Computed values

[MACE-MPA-0 (machine-learned potential)] tetragonal BaCaHf2O6 [P4/mmm]: bulk modulus B0 = 164 GPa
[vdW-DF-cx] tetragonal Li2PbSn [P4/mmm], +1.5% strain applied along the [110] axis: volume = 21.5 Å3/atom
[DFT (r2SCAN)] Mn2FeSi [Fm-3m] (remark: not the ground state; doubtful): formation energy = -0.23 eV/atom
[PW91] MgPbSSe [R3m]: theoretical minimum direct band gap = 1.161 eV
[DFT-PBE] Y2ScTaO7 [Cmmm]: directionally averaged hole effective mass (harmonic mean) = 1.605 m0
[MACE-MPA-0 (machine-learned potential)] monoclinic RuPdGe2 [P21], -2.4% biaxial strain parallel to (001): volume = 14.6 Å3/atom
[MS2] trigonal Lu2YSc3O9 [P3m1], +1.5% biaxial strain parallel to (0001): volume = 12.1 Å3/atom
[DFT-PBE] monoclinic CdMnS2 [C2/m], +2% biaxial strain parallel to (001): a-axis length = 6.656 Å, unit cell dimension b = 3.826 Å, lattice constant c = 6.182 Å, crystal density = 4.883 g/cm^3, mean NN distance = 2.659 Å, d_min(Cd–first shell) = 2.768 Å
[DFT (r2SCAN)] cubic BaZrO3 [Pm-3m] (remark: doubtful: it includes the strain energy of another functional's geometry): formation energy = -3.59 eV/atom [expt.: formation enthalpy -1780 kJ/mol (298 K, Barin's thermochemical tables)]
[HSE06@PBE] w-boron nitride, +1.5% biaxial strain parallel to (0001), zero out-of-plane strain: theoretical minimum direct band gap = 9.647 eV [expt.: BN (hexagonal (layered), P63/mmc): smallest direct gap 6.42 eV (film, 300 K, photocurrent excitation spectroscopy)]
[DFT (r2SCAN)] HfCrN2 [P4/mmm]: near-Fermi-level density of states (DOS, window half-width ≈ 0.2 eV) = 0.304 states/eV per atom, ⟨vF⟩ = 6.400 10⁵ m/s, near-EF spin polarization = 32.57 %, largest local spin magnetic moment μ_spin = 3.006 μB
[DFT-PBE] ZrSeN2S [I-4m2]: formation energy = -0.09 eV/atom
[DFT-PBE] TiCrTe2 [P-3m1] (remark: doubtful): near-Fermi-level density of states (DOS, window half-width ≈ 0.2 eV) = 0.598 states/eV per atom
[DFT-PBEsol] Pb3Ge3WO12 [R3]: a-axis length = 11.41 Å, lattice constant c = 8.644 Å, crystal density = 6.213 g/cm^3, mean NN distance = 1.858 Å, d_min(Pb–first shell) = 2.373 Å, distance from lead to the furthest atom in its first coordination sphere = 2.439 Å
[DFT-PBEsol] tetragonal W3MoO12 [I4mm], pressure: 6 GPa (remark: doubtful): effective mass of electrons = 0.23 m0
[DFT-PBE] tetragonal perovskite monostrontium ruthenate [I4/mcm], -2.4% biaxial strain parallel to (001): theoretical electronic band gap = 0.00 eV [expt.: unstrained SrRuO3 (Pnma): band gap 0 eV (a metal, no gap)]
[hybrid DFT (HSE06)] SnO2 [C2/c]: theoretical electronic band gap = 2.81 eV [expt.: SnO2 (rutile, P42/mnm): band gap 3.7 eV]
[DFT-PBE] tetragonal PbPdF4 [I4/mcm]: crystal density = 6.603 g/cm^3, mean NN distance = 2.109 Å, a-axis length = 5.991 Å, lattice constant c = 10.92 Å, ⟨dNN⟩ (Pb site, 8-fold coordination) = 2.583 Å [expt.: density 6.92 g/cm³ (KBrF4 type, X-ray), a = 5.873, c = 10.833 Å (KBrF4 type)]
[DFT-PBE] rhombohedral WTi2V2C5 [R3m], +2.4% biaxial strain parallel to (0001): relative change in the (0001) interplanar spacing = -1.497 %
[DFT-PBEsol] orthorhombic RuCuAl [Fmmm], uniaxial [001] strain of +2.4%, laterally clamped: mean NN distance = 2.377 Å, d_min(Ru–first shell) = 2.358 Å, distance from ruthenium to the furthest atom in its first coordination sphere = 2.941 Å
[WC] LaYAl2O6 [P4/mmm], at 20 GPa: theoretical minimum direct band gap = 3.529 eV
[PET-MAD-S 1.6 (machine-learned potential)] tetragonal CaMgNH [I-4m2]: minimum optical phonon frequency ω_min at the Γ point (imaginary modes negative) = 135.3 1/cm
[DFT-PBE] monoclinic BiVTe4 [P2/m], -3.6% biaxial strain parallel to (001): net spin moment = 0.15 μ_B/atom
[DFT (r2SCAN)] LiCoF4 [P21/c], -3% uniaxial strain along [100] (remark: not the ground state): largest local spin magnetic moment μ_spin = 3.050 μB, ΔE vs. the undeformed cell = 1.894 meV atom⁻¹, uniaxial normal stress (compression negative) = -1.988 GPa [expt.: LiCoF4 (P21/c): ordered moment 3.62 μB (for Co, at 2 K, by neutron diffraction, on a powder)]